DFT results

Mg6CdZnO8 (P4/mmm) was studied in DFT (r2SCAN), where its cell volume per atom equals 10.0 Å³ per atom.

CuGaGeS4 (I-4) was studied in hybrid DFT (HSE06), where its cell volume per atom equals 20.4 Å³ per atom.

Within r²SCAN+rVV10, La3AlO (Pm-3m) is found to have a cell volume per atom of 25.3 Å³ per atom.

Within r²SCANh, Ag3Hg2In3Te8 (P-4) is found to have a cell volume per atom of 34.2 Å³ per atom.

Sr5YO6 (C2/m) was studied in DFT (r2SCAN), where its cell volume per atom equals 16.4 Å³ per atom.

orthorhombic SrHfO3 (Pnma) was studied in DFT (r2SCAN), where its cell volume per atom equals 13.7 Å³ per atom.

Within r²SCANh, chalcopyrite BeSnAs2 is found to have a cell volume per atom of 22.1 Å³ per atom.

Zn3BeTe4 (P-43m) was studied in r²SCAN+rVV10, where its cell volume per atom equals 26.6 Å³ per atom.

Within DFT (r2SCAN), Rh3Bi2S2 (I213) is found to have a cell volume per atom of 20.1 Å³ per atom.

Al6C3N2 (R-3m) was studied in hybrid DFT (HSE06), where its cell volume per atom equals 10.8 Å³ per atom. In the lab, it shows a volume of 11.08 Å³/atom (diffraction).

Within DFT (r2SCAN), MoRhSi (Pnma) is found to have a cell volume per atom of 13.9 Å³ per atom.

Within r²SCAN+rVV10, LiSr3Tl (Pmmn) is found to have a cell volume per atom of 39.3 Å³ per atom.

Within r²SCAN+rVV10, Cd2Sn2SbP3 (C2) is found to have a cell volume per atom of 27.3 Å³ per atom.

Cu2CdGeTe3S (Cm) was studied in DFT (r2SCAN), where its cell volume per atom equals 26.2 Å³ per atom.

Within DFT (r2SCAN), CaGaSn (P63/mmc) is found to have a cell volume per atom of 25.6 Å³ per atom.

Within DFT (r2SCAN), LaLuS3 (Pnma) is found to have a cell volume per atom of 24.4 Å³ per atom.

famatinite (Cu3SbS4) was studied in DFT (r2SCAN), where its cell volume per atom equals 19.4 Å³ per atom. When it is measured, the volume is 19.55 Å³/atom (diffraction).

Cs2PdAg2 (R-3m) was studied in DFT (r2SCAN), where its cell volume per atom equals 43.1 Å³ per atom.

Within DFT (r2SCAN), NdCu3Ni4O12 (Im-3) is found to have a cell volume per atom of 9.3 Å³ per atom.

TlCu4S3 (P4/mmm) was studied in DFT (r2SCAN), where its cell volume per atom equals 17.5 Å³ per atom.

L11 NiCu (R-3m) was studied in OFR2, where its cell volume per atom equals 10.7 Å³ per atom.

HfSiAs (P4/nmm) was studied in DFT (r2SCAN), where its cell volume per atom equals 17.7 Å³ per atom.

LaRhP (I41md) was studied in DFT (r2SCAN), where its cell volume per atom equals 20.6 Å³ per atom.

Within r²SCAN+U, Mg9V10O24 (P-1) is found to have a cell volume per atom of 10.6 Å³ per atom.